Computed values

* YZnGa5 (P4/mmm, no. 123): r2SCAN meta-GGA formation energy -0.26 eV per atom
* Ca2Al3SnGe4 (Cm): HSE06 hybrid DFT V/N 22.8 Å^3/atom
* Rb2CaMgAs2 (P-4m2, no. 115): SOGGA (remark: doubtful) reciprocal of the direction-averaged inverse hole effective mass 1.697 m₀
* YAlCO (R-3m, no. 166): HSE12 K_0 169 GPa
* Sr2ZnSe2F2 (P-4m2, no. 115): HSE06 hybrid DFT density 4.937 g cm⁻³, average nearest-neighbour interatomic distance 2.489 Å, cell length a 4.032 Å, cell length c 9.031 Å, average distance from the Se site to its 2 nearest neighbors 2.510 Å
* RbK2ScCl6 (R-3), +0.5% uniaxial strain along [11-20]: DFT-LDA V/N 29.2 Å^3/atom
* Ba2TlNbO6 (I4/m, no. 87): HSE06 hybrid DFT calculated band-gap energy 3.65 eV
* ZrVCr4 (F-43m, no. 216): r2SCAN+rVV10 D(E) averaged from about 0.4 eV below to about 0.4 eV above E_F 0.756 states/eV per atom, enthalpy of mixing ΔH_mix from the Fd-3m end members ZrCr2 and VCr2 23.82 meV per atom
* Cu2HgGeS2Te2 (C2, no. 5): HSE06 hybrid DFT calculated band-gap energy 0.72 eV
* Na2YGaS4 (I-4, no. 82): PET-OMAD-S (machine-learned potential) (remark: doubtful: it relaxed to a cell whose proportions differ from the given one's by over 8%) lowest optical-branch frequency at the BZ center (negative for an imaginary mode) 80.55 1/cm
* BaAg2SiSe4 (I-42m), +1.5% biaxial strain in the (001) plane: HISS (remark: without LO-TO splitting) highest-frequency Γ mode without LO–TO splitting 428 1/cm
* Nb2RuCu (Cmmm, no. 65): DFT (PBEsol) formation energy -0.05 eV per atom
* Na2Be2SbAs (P-3m1, no. 164), superlattice with 2/2 periodicity: r2SCAN+D3(BJ) electron band mass 0.55 m₀
* AgGeNS (C2/c, no. 15): r2SCAN meta-GGA electron band mass 0.32 m₀
* VPd2Au (P4/mmm, no. 123), +1.5% uniaxial deformation along [100], cell otherwise fixed: AM05 calculated band-gap energy 0.00 eV
* Zn3SnO (Pm-3m, no. 221): r2SCAN meta-GGA lowest optical-branch frequency at the BZ center (negative for an imaginary mode) -130.4 1/cm
* TaMoAs2 (Imm2, no. 44), (100)-plane biaxial strain: +2%, cell clamped out of plane: r2SCAN meta-GGA average nearest-neighbour interatomic distance 2.610 Å, distance from arsenic to the closest atom in its first coordination shell 2.597 Å, longest As–neighbour distance in the first coordination sphere 2.644 Å
* Ga2AlN3 (I-4m2, no. 119), +1.6% uniaxial deformation along [110], cell otherwise fixed: LC-ωPBE calculated smallest direct gap 9.109 eV [measured: Ga2AlN3 (alloy, P63mc): band gap = 4.09 eV (film, photoluminescence peak)]
* low-pressure Mg3BN3, ε_biax = -0.5% in the (11-20) plane: HSE06 hybrid DFT relative change in the (11-20) interplanar spacing 0.447 %
* PtCd3 (Pmmm, no. 47), at the lattice parameters of PtAu3: DFT (PBEsol) λ_e-ph 0.205, electron mean free path at room temperature 25.43 nm
* SrPtTeO6 (P312, no. 149), ε_biax = -4.5% in the (0001) plane: r2SCANh+SOC calculated smallest direct gap 4.095 eV
* Au2ZnSnTe4 (I-42m, no. 121), at the lattice parameters of Ag2ZnSnTe4: BEEF-vdW D(E) averaged from about 0.2 eV below to about 0.2 eV above E_F 0.240 states/eV per atom
* AlPS4 (I-4, no. 82): PET-OMAD-S (machine-learned potential) K_0 24 GPa
* Hf2Nb2VN5 (P3m1, no. 156): DFT (PBEsol) lowest optical-branch frequency at the BZ center (negative for an imaginary mode) 78.54 1/cm, basal-plane ρ_e-ph at room temperature 21.37 μΩ-cm, phonon-limited resistivity along the c axis at room temperature 215.2 μΩ-cm, λ_e-ph 0.317, electron mean free path at room temperature 7.162 nm